DFT results

ZrTiO4, film, in (100) orientation,, ≈8 Å thick, O → S substitution at the outermost O sites by PBE+U -> ionization energy 7.20 eV
wurtzite MgO, (11-20) surface, film thickness 6.6 Å by DFT (LDA) -> ionization energy 5.84 eV [experimental value: MgO (Fm-3m): ionisation energy = 9.1 eV (UPS)]
Hf2TiS6 (C2/m, monoclinic), two-dimensional structure, 1-layer slab by DFT (LDA) -> ionization energy 6.37 eV
GaAl2PAs2 (Imm2, orthorhombic), (010) surface, film thickness 12.0 Å by LAK -> ionization energy 5.64 eV
ZrHfO4 (I-4m2, tetragonal), (100) surface, film thickness 8.0 Å by DFT-PBEsol -> ionization energy 6.78 eV
MoW2S6 (Cm, monoclinic), two-dimensional structure, 1-layer slab by DFT (LDA) -> ionization energy 6.06 eV
In4Se3S (Pmn21, orthorhombic), two-dimensional structure, 1-layer slab by PBE+D3(BJ) (remark: doubtful) -> ionization energy 6.12 eV
wurtzite GaP (P63mc, hexagonal), (10-10) surface, film thickness 13.3 Å by PW91 -> ionization energy 5.32 eV [experimental value: GaP (F-43m): ionisation energy = 5.86 eV]
MgZnO2 (R3m, rhombohedral), (11-20) surface, film thickness 6.5 Å by HSE06@PBE -> ionization energy 7.08 eV
rhombohedral GeSe (R3m), sheet, 1 layer by rSCAN (remark: doubtful) -> ionization energy 6.36 eV [experimental value: GeSe (orthorhombic (GeS-type, Pnma)): ionisation energy = 5.47 eV (photoemission)]
ZrSiC2 (R3m), (11-20) surface, 9.9 Å film by DFT (r2SCAN) -> ionization energy 3.65 eV
Al3In3Se4S2, two-dimensional structure by DFT-PBE (remark: doubtful) -> ionization energy 6.09 eV
YSeH (P-6m2), (11-20) surface, 3.8 Å film by PW91 -> ionization energy 5.77 eV
zinc-blende SiGe, (110) surface, d_slab = 9.9 Å, hydrogen termination by revTPSS -> ionization energy 4.61 eV
pyrite-type CdS2 (Pa-3), (001) surface, 12.6 Å film by PBE+rVV10L -> ionization energy 5.01 eV
SnO2 (P42/nmc, tetragonal), (100) surface, film thickness 14.4 Å by DFT (LDA) -> ionization energy 6.97 eV [experimental value: SnO2 (P42/mnm): ionisation energy = 7.9 eV (valence band maximum relative to vacuum)]
MgCdS2 (P3m1, trigonal), (11-20) surface, film thickness 10.2 Å by r2SCAN+rVV10 -> ionization energy 6.49 eV
Zn2AsBr, two-dimensional structure by DFT (LDA) (remark: doubtful) -> ionization energy 4.38 eV
ScAlN2 (P4/mmm, tetragonal), (110) surface, film thickness 6.4 Å by HSEsol -> ionization energy 4.29 eV
alpha-SnSe (Pnma, orthorhombic), two-dimensional structure, layer count 2 by hybrid DFT (HSE06) -> ionization energy 4.69 eV [experimental value: SnSe (orthorhombic (GeS-type, Pnma)): ionisation energy = 4.92 eV ((100) face, XPS secondary cut-off)]
MgS (P63mc, hexagonal), (10-10) surface, film thickness 3.5 Å by DFT-PBE -> ionization energy 4.74 eV
ZrTiS2Se2 (Pm, monoclinic), two-dimensional structure, layer count 2 by optB88-vdW (remark: doubtful) -> ionization energy 5.58 eV
BP (P63/mmc, hexagonal), two-dimensional structure, layer count 3 by rVV10 -> ionization energy 5.21 eV
In4GaP5 (R3m, rhombohedral), (11-20) surface, film thickness 4.1 Å by DFT (r2SCAN) -> ionization energy 5.68 eV
Ir2SbAsS2 (P21, monoclinic), (001) surface, film thickness 5.9 Å by PBE0@PBE -> ionization energy 5.75 eV
MgZnSe2 (R3m, rhombohedral), (11-20) surface, film thickness 6.1 Å by RPBE -> ionization energy 5.72 eV
WMoO6 (Pm, monoclinic), two-dimensional structure, 1-layer slab by DFT-PBE (remark: doubtful) -> ionization energy 8.67 eV
MoSTe, two-dimensional structure by HSE06@PBE (remark: doubtful) -> ionization energy 6.04 eV
Al2NP (P3m1, trigonal), (11-20) surface, film thickness 7.0 Å by SCAN -> ionization energy 5.56 eV
CuI (P3m1, trigonal), two-dimensional structure, layer count 4 by r2SCAN+rVV10 (remark: doubtful) -> ionization energy 4.96 eV [experimental value: CuI (F-43m): ionisation energy = 5.2 eV]
Ag3PS4 (Pmn21, orthorhombic), (100) surface, film thickness 3.8 Å by HSE06@PBE -> ionization energy 6.04 eV
ScNbN2Br2 (Pmm2, orthorhombic), two-dimensional structure, 1-layer slab by DFT (LDA) (remark: doubtful) -> ionization energy 7.13 eV